Calculations on MoWP₂As₂ in Cm with rSCAN yield a density of electronic states g(E) within roughly 0.2 eV on either side of the Fermi level of 0.169 states/eV per atom.

With PET-MAD-S 1.6 (machine-learned potential), we obtain for ZnCa₂N₂ in I4/mmm (-2.4% uniaxial strain along [110]) a ΔE vs. the undeformed cell of 4.322 meV atom⁻¹ and a uniaxial stress (tension positive) of -3.745 GPa.

Calculations on ordered Sc₀.₅Al₀.₅N in P-3m1 (+0.75% biaxial strain in the (0001) plane) with DFT-PBEsol yield a lowest q = 0 optical phonon frequency ν_opt (minus sign if imaginary) of 123.4 1/cm.

Calculations on TlZnScC₂ in P-4m2 with DFT-PBE yield an atomic volume of 17.4 Å^3/atom.

With HSE06@PBE, we obtain for Ca₃BAsO₃ in P6₃/mmc a computed lowest direct band-gap energy E_dir of 2.923 eV.

With DFT (LDA), we obtain for AlYO₃ in I4/mcm a direction-averaged hole mass mh (harmonic mean) of 0.974 m_e.

Calculations on AlRbO₂ in Fd-3m with PET-MAD-S 1.6 (machine-learned potential) yield an atomic volume of 16.1 Å^3/atom. In experiments on AlRbO2 (Fd-3m), the volume is 15.47 Å³/atom (diffraction).

Calculations on a freestanding sheet of MoTe₂ with DFT-r2SCAN (remark: without LO-TO splitting) yield an ω_max(Γ) of 293 1/cm.